DFT results

Formula & Space group & Case & Method & Remark & Result & expt. \\
\hline
SrMg$_3$S$_4$ & Cmmm & - & BEEF-vdW & - & conduction-band effective mass 0.35 m₀ & - \\
4H-tin disulfide & - & +3.38% shear strain between [1-100] and [0001] & SCAN+rVV10 & - & calculated bandgap energy 1.54 eV & unstrained SnS2 (4-layer polytype, P63mc): band gap 2.22 eV (optical absorption) \\
SrH$_2$CdO$_2$Cl$_2$ & P3m1 & - & GW (G₀W₀@HSE06) & - & calculated bandgap energy 5.78 eV & - \\
Ca2HgNSb & P4/mmm & - & PBEsol & - & min. optical phonon freq. at Γ (imag. as negative) 37.70 cm-1 & - \\
Lu$_2$AuO$_2$ & I4/mmm & - & PBEsol & - & electronic density of states near the Fermi level (within about 0.2 eV) 0.173 states/eV per atom; G$_H$ 41.60 GPa; modulus of elasticity (Hill average) 109.9 GPa; single-crystal elastic constant C11 178.4 GPa; single-crystal elastic constant C12 91.39 GPa; single-crystal elastic constant C13 58.14 GPa & - \\
FrYSe$_2$ & R$\bar{3}$m & - & r²SCAN & - & direction-averaged hole mass m$_h$ (harmonic mean) 0.500 m₀ & - \\
BeZn$_3$S$_4$ & I$\bar{4}$2m & - & PET-OMat-S+D3(BJ) (machine-learned potential) & - & single-crystal elastic constant C44 53.79 GPa; ν$_{VRH}$ 0.288; longitudinal sound velocity v$_l$ (polycrystalline) 5.889 km/s; S-wave velocity of the polycrystalline material 3.212 km/s; elastic Debye temperature θ$_D$ 407.6 K & - \\
Ga$_3$AlNAs$_3$ & Cm & - & PBEsol & without LO-TO splitting & highest-frequency Γ mode without LO–TO splitting 606 cm-1 & - \\
SbAs$_3$S$_2$Se$_4$ & Cm & - & r2SCAN+D3(BJ) & - & volume 24.4 Å3/atom & - \\
Al2LaPtGa & I4mm & - & PET-MAD-S 1.6 (machine-learned potential) & without LO-TO splitting & highest-frequency Γ mode without LO–TO splitting 290 cm-1 & - \\
Y$_2$SiAlC & P4/mmm & - & r²SCAN & - & E$_{form}$ -0.52 eV atom⁻¹ & - \\
LiSrP & P$\bar{6}$m2 & - & SG4 & without LO-TO splitting & highest-frequency Γ mode without LO–TO splitting 440 cm-1 & - \\